GGA-PBEsol gives Co4P4SeS3 (R3) (+2.4% biaxial strain in the (10-10) plane, other dimensions held) a computed smallest direct gap of 1.202 eV.

mBEEF predicts that tetragonal PbTiO3 (P4mm) (+2% uniaxial strain along [100]) has a computed smallest direct gap of 3.266 eV.

HSE predicts that Sc2InYN4 (P2/m) has a computed smallest direct gap of 1.868 eV.

rSCAN predicts that RbLaS2 (R3m) (on the lattice of CsLaS2) has a computed smallest direct gap of 3.337 eV.

HISS predicts that Zn3S2Se (Imm2) has a computed smallest direct gap of 3.423 eV.

HSE predicts that Cs4Li4PoTe3 (I4mm) has a computed smallest direct gap of 2.911 eV.

r2SCANh predicts that Ga3P2Sb (P-4m2) has a computed smallest direct gap of 1.236 eV. In experiments on Ga3P2Sb (alloy, F-43m), the band gap is 1.65 eV (film).

AK13 predicts that Sn2ZnO3 (P21/m) has a computed smallest direct gap of 2.693 eV.